crystal & symmetry & system & method & remark & result & measured \\
\hline
Al$_{2}$CuRu & Cmmm, orthorhombic & - & optB88-vdW & - & N(E) within ~0.4 eV of E$_{F}$ 0.303 states/eV per atom & - \\
NbSiC2 & P3m1 & - & r²SCAN & - & N(E) within ~0.4 eV of E$_{F}$ 0.333 states/eV per atom & - \\
WCr2B3 & Amm2 & +1% biaxial strain in the (001) plane & PBEsol & - & N(E) within ~0.4 eV of E$_{F}$ 0.656 states/eV per atom; strain energy 3.368 meV atom⁻¹; avg. in-plane stress (+ = tension) 6.064 GPa & - \\
YScTa2Ga4As4 & C222 & - & PW91 & - & N(E) within ~0.4 eV of E$_{F}$ 0.431 states/eV per atom & - \\
FeO & I-4m2, tetragonal & external pressure of 3 GPa & MS2 & - & N(E) within ~0.4 eV of E$_{F}$ 0.397 states/eV per atom; largest atomic spin magnetic moment 2.935 Bohr magnetons & FeO (Fm-3m): ordered moment = 4.03 μB (for Fe, for the composition Fe₀.₉₉O, at 8 K, by neutron diffraction, on a powder) \\
B$_{3}$NiPd$_{2}$ & Cmcm, orthorhombic & - & PBEsol & - & N(E) within ~0.4 eV of E$_{F}$ 0.322 states/eV per atom & - \\
HfN$_{3}$VZr & P3m1, trigonal & - & r²SCAN+SOC & doubtful & N(E) within ~0.4 eV of E$_{F}$ 0.456 states/eV per atom & - \\
B$_{2}$V & P6$_{3}$/mmc, hexagonal & - & PBE & - & N(E) within ~0.4 eV of E$_{F}$ 0.231 states/eV per atom & - \\